Within DFT (PBEsol), the (100) surface of MnP-type NiSi (Pnma) (10.2 Å film) is found to have a ⟨dNN⟩ of 2.264 Å, a geometric slab thickness excluding atomic radii of 9.199 Å and a minimum interatomic distance of 2.227 Å.
As at the Ge position (As_Ge) (site 3 of 7) in ordered Sn₀.₃₁₂₅Ge₀.₆₈₇₅ (Pmm2, orthorhombic) (with 4.55% arsenic) was studied in RPBE+D3, where its density of states within about 0.4 eV of the Fermi energy equals 0.121 states/eV per atom.
Within DFT-LDA, the (11-20) surface of CuPt-ordered InGaP2 (R3m) (6.1 Å film) is found to have a CBM depth below vacuum of 4.98 eV.
Within r2SCAN+rVV10, the neutral Se self-interstitial (Seᵢ) in MoSeTe (P6₃mc, hexagonal) (24-atom cell, chemical potentials of the pure elements) (remark: doubtful: it includes the strain energy of another functional's geometry) is found to have a formation energy E_f of 3.54 eV.
S at the P position (S_P) in CuCaP (P6₃/mmc, hexagonal) (site fraction 1/8) was studied in DFT (PBEsol), where its substitution energy E_sub equals -0.09 eV.
As at the Te position (As_Te) (site 2 of 4) in ordered In₀.₂₅Ga₀.₇₅Te (P3m1, trigonal) (site fraction 1/16) was studied in PBE+D3(BJ), where its length of lattice vector a equals 4.143 Å, its c-axis lattice parameter equals 16.36 Å, its avg. dopant–NN distance (3 neighbors) equals 2.602 Å and its per-atom volume change ΔV/V0 equals -2.125 %.
A (010) slab of SnMgO₂ (P2₁/m, monoclinic) (thickness t = 7.0 Å) was studied in r2SCAN meta-GGA, where its ionization potential equals 4.74 eV.
Within DFT (PBEsol), a (0001) slab of lutetium fluoride (P3̄c1, trigonal) (thickness t = 3.4 Å) is found to have a CBM depth below vacuum of 2.49 eV.
A (110) slab of NbBiTe₄ (Imma, orthorhombic) (thickness t = 5.7 Å) was studied in HSE06 hybrid DFT, where its CBM depth below vacuum equals 4.46 eV.
Al₂GaScO₆ (R3, rhombohedral) was studied in RPBE, where its CBM effective mass equals 0.49 m_0.
P at the Se position (P_Se) (site 5 of 7) in Mo₂W₂SSe₇ (Pm, monoclinic) (site fraction 1/14) was studied in r2SCAN+D3(BJ), where its computed largest Eg near the Fermi energy equals 0.636 eV and its computed E_LUMO − E_HOMO equals 0.000 eV.
A (010) slab of Si₅C₃ (Cm, monoclinic) (thickness t = 8.0 Å) was studied in DFT (PBEsol) (remark: doubtful: the cells may differ in a second way, such as a distortion that only some of them made, so their differences needn't come from the stated change), where its E_surf equals 1.17 J/m2.
A (101) slab of CuIr₂ (I4/mcm, tetragonal) (thickness t = 3.5 Å) was studied in RPBE, where its work function equals 4.54 eV.
Within DFT (PBEsol), In₂NSb (R3m, rhombohedral) is found to have a density of states within about 0.2 eV of the Fermi energy of 0.382 states/eV per atom.
The (11-20) surface of SbAs (R3m) (4.0 Å film) was studied in AM05, where its density of states within about 0.2 eV of the Fermi energy equals 0.243 states/eV per atom.
Within r2SCAN meta-GGA, the (010) surface of ZrGeO4 (Cmmm) (16.9 Å film) is found to have a computed minimum direct band gap of 1.583 eV.
A neutral Hf-on-Nb antisite defect (Hf_Nb) in NbTaHfC₃ (P3m1, trigonal) (24-atom cell, chemical potentials of the pure elements) was studied in DFT-LDA (remark: doubtful: it includes the strain energy of another functional's geometry), where its formation energy E_f equals -1.03 eV.
A (001) slab of magnesium oxide (Fm3̄m, cubic) (thickness t = 8.3 Å) was studied in HSE06@PBE, where its ionization potential equals 6.48 eV. Experimentally, MgO (Fm-3m) has an ionisation energy of 9.1 eV (UPS).
Within EAM (force field), AlAg (R3̄m, rhombohedral) is found to have a mean atomic volume of 16.7 Å3/atom. Measurements on AlAg (R-3m) find a volume of 17.18 Å³/atom (diffraction).
Within r2SCAN meta-GGA, a (110) slab of NiNbSi (F4̄3m, cubic) (thickness t = 7.9 Å) (remark: doubtful) is found to have a density of states within about 0.2 eV of the Fermi energy of 0.351 states/eV per atom.
Within DFT-LDA, Al₂NP (R3̄m, rhombohedral) (remark: doubtful: it includes the strain energy of another functional's geometry) is found to have an enthalpy of formation of -0.64 eV/atom.
Within AM05, As at the Si position (As_Si) in WGeSi (P4/nmm, tetragonal) (site fraction 1/8) (remark: doubtful: it includes the strain energy of another functional's geometry) is found to have a substitution energy E_sub of 1.08 eV.
Within DFT (PBE), a 2D sheet of Sn₂Ti₂S₄TeSe₃ is found to have a ⟨dNN⟩ of 2.534 Å, an out-of-plane distance between the outermost atoms of 3.277 Å, a length of lattice vector a of 7.224 Å, a unit cell dimension b of 13.17 Å, an avg. distance from Se to its 3 NNs of 2.690 Å and an avg. distance from Te to its 3 NNs of 2.906 Å.
Within DFT-LDA, a 2D sheet of W₂NbS₄Se₂ (Cm, monoclinic) (1-layer slab) (remark: doubtful) is found to have a work function of 6.05 eV.
Within PBEsol+D3, a sheet of BiSb3S3Te3 (Cm) (2 layers) is found to have a computed E_gap of 0.42 eV.
Within DFT (PBE), wurtzite magnesium telluride is found to have a length of lattice vector a of 4.608 Å and a c-axis lattice parameter of 7.498 Å. In experiments on it, a = 4.53, c = 7.38 Å (wurtzite).
C substituting for N (next to 2 Hf and 4 Sc) in HfSc3N4 (Pm-3m) (1 in 16) was studied in DFT (PBE), where its length of lattice vector a equals 4.523 Å, its avg. dopant–NN distance (6 neighbors) equals 2.256 Å and its per-atom volume change ΔV/V0 equals 0.688 %.
Within PET-OMAD-S+D3(BJ) (machine-learned potential), ordered Hf₀.₅Zr₀.₅S₂ (C2/m, monoclinic) is found to have a mean atomic volume of 20.3 Å3/atom.
SnHfSr₂O₆ (I4/m, tetragonal) was studied in r2SCAN meta-GGA, where its mean atomic volume equals 13.5 Å3/atom.
chromium silicon telluride (R3̄, rhombohedral) was studied in rev-vdW-DF2, where its hole eff. mass (directional harmonic avg.) equals 0.987 m_0 and its max. atomic spin moment ms equals 3.021 μ_B. In experiments on it, the ordered moment is 2.8 μB (rhombohedral van der Waals layered, single crystal, for Cr, 2 K, isothermal magnetization).
A sheet of Pt3S2Se4 (C2/m) (1 layer) was studied in DFT-LDA, where its CBM depth below vacuum equals 4.63 eV.
Within MACE-MPA-0+D3(BJ) (machine-learned potential), Hg₂Cd₃S₄Se (R3m, rhombohedral) is found to have an enthalpy of formation of -0.47 eV/atom.